1. Rh2NbIn (Fm-3m, no. 225), (1 1 1) face: r2SCAN+rVV10 surface energy 1.9 J/m2
2. BaLaGa3O7 (Cmm2, no. 35): an estimate of Ce³⁺'s light (r2SCAN+U ΔSCF and a learned potential's force constants) estimated Stokes shift of Ce³⁺ 0.26 eV, estimated width of each of Ce³⁺'s two emission bands at 300 K 210 meV
3. α-MgPd3 (I4/mmm, no. 139), (1 1 4) face: r²SCAN (remark: on (114), with the saddle 0.71 eV below the gas) barrier to splitting gaseous H2S in r2SCAN 0.00 eV
4. CaNi2As2 (I4/mmm, no. 139): r²SCAN volume 16 Å³/atom
5. Ti2PSe2 (R-3m, no. 166): rev-vdW-DF2 net moment 0.0 μB/atom
6. MgAl2GeN4 (I-42m): r2SCANh volume 11 Å³/atom
7. ScRh4In3 (I4/mmm, no. 139), (0 0 1) face: r²SCAN work function 4.1 eV
8. AuCd3 (P63cm): r2SCAN+rVV10 energy of formation -0.2 eV/atom
9. ScSbO4 (Cmmm, no. 65): r2SCAN+rVV10 shear modulus 100 GPa, Young's modulus 257 GPa
10. BeSnSb2 (I-42d, no. 122): r2SCAN+rVV10 volume 28 Å³/atom
11. La3Pt4Zn7 (Immm, no. 71), (0 1 1) face: r²SCAN work function 3.7 eV
12. CoNi3Si4 (Pm, no. 6): r²SCAN shear modulus 91 GPa, Young's modulus 236 GPa
13. Sr3Cu4Ge4 (Immm), (017) surface: r²SCAN surface energy 0.8 J/m2
14. Pb3Nb4O13 (R3m, no. 160): r²SCAN density 6.66 g/cm³, energy above competing phases 9 meV/atom, cohesive energy 6.03 eV/atom
15. rutile titanium(IV) oxide: HSE calculated least direct gap 3.44 eV, density 4.29 g/cm³, energy above competing phases 31 meV/atom; vs measured: smallest direct gap 3.2 eV (rutile), density 4.24 g/cm³ (rutile, specific gravity of mineral)
16. Al2W3O12 (Pbcn): r²SCAN bulk modulus 54 GPa
17. Ce2Mn3Cu9As7 (P-6, no. 174): r²SCAN volume 16 Å³/atom; vs measured: volume 16.21 Å³/atom (173 K, diffraction)
18. Zn2Sn2As3P (C2, no. 5): r²SCAN density 5.27 g/cm³, energy above competing phases 2 meV/atom, cohesive energy 2.94 eV/atom
19. Y2B4C (Pbam, no. 55), (0 0 1) face: the study of adsorption in HSE06+D4 (starting from r2SCAN's structures) adsorption energy of O by HSE06+D4 -3.192 eV
20. Cu6Zn3Sn3Se4S8 (Cm, no. 8), nickel substituting for copper: r2SCAN, against HSE06's band edges defect's donor level, below the conduction-band bottom 0.34 eV, defect's deepest level, from the nearer band edge 0.34 eV, defect's classical barrier to capture 0.51 eV, peak energy of the acceptor's emission 0.48 eV
21. Sc2AlSi2 (P4/mbm, no. 127), (1 0 0) face: r²SCAN surface energy 1.4 J/m2
22. NbVO5 (Pnma, no. 62), (1 0 0) face: the study of adsorption in HSE06 (starting from r2SCAN's structures) adsorption energy of CO by HSE06 -0.32 eV
23. Y4PtTe (Pnma, no. 62): r²SCAN energy of the cheapest swap of two unlike atoms 1.53 eV
24. TiRu7O16 (Immm): r²SCAN volume 11 Å³/atom